Simulation summary

formula & symmetry & case & experiment & theory & remark & result \\
\hline
2H-LiNbS2 & - & neutral sulfur vacancy, 32-atom cell, from the pure elements & - & GGA-PBEsol & - & formation energy E_f 3.9 eV \\
h-MgO & P63/mmc & (0001) surface, 12.7 Å film & bulk MgO (Fm-3m): band gap = 7.77 eV (reflectance) & HSE06 & - & calculated band gap 4.8 eV \\
Cd2 Mg1 O6 Zn3 & P3m1 & boron-for-zinc substitution (site 2 of 3), 1 in 9 & - & LDA & doubtful: it includes the strain energy of another functional's geometry & energy of substitution -1.2 eV \\
(100)-oriented Se1 Te5 surface & C2 & 11.8 Å film & - & LDA & - & CBM depth below vacuum 4.7 eV \\
Co2Ni & P-3m1 & - & - & MEAM (force field) & - & G_Hill 88.52 GPa; Hill Young's modulus E_H 232.5 GPa; elastic tensor component C11 338.8 GPa; elastic tensor component C12 148.0 GPa; elastic tensor component C13 139.3 GPa; elastic tensor component C33 336.0 GPa \\
(110)-oriented zinc-blende SiGe surface & - & 7.9 Å film, hydrogen-capped & - & HSE06@PBE & - & CBM depth below vacuum 3.1 eV \\
RuCoAl2 & P4/mmm & - & - & GGA-PBEsol & - & density of states N(E) averaged over approximately E_F ± 0.2 eV 0.559 states/eV per atom; mean carrier speed at the Fermi energy 3.905 10⁵ m/s \\
orthorhombic ZnSb & Pbca & Sn substituting for Sb, 1 in 16 & - & r²SCAN & - & energy of substitution 0.8 eV \\
Mo1 Se3 Te1 W1 & C2/m & - & - & r²SCAN & doubtful: it includes the strain energy of another functional's geometry & heat of formation -0.5 eV per atom \\
(110)-oriented Hf1 N2 Zr1 surface & P4/mmm & 9.1 Å film & - & GGA-PBE & - & WF 2.1 eV \\
Ir3 Y5 & P4/ncc & lanthanum-for-yttrium substitution (10-fold site), 1 in 20 & - & GGA-PBEsol & - & density of states N(E) averaged over approximately E_F ± 0.4 eV 0.678 states/eV per atom \\
Ni2B & I4/mcm & (101) surface, 8.0 Å film & - & GGA-PBE & doubtful: it includes the strain energy of another functional's geometry & surface formation energy 2.2 J/m^2 \\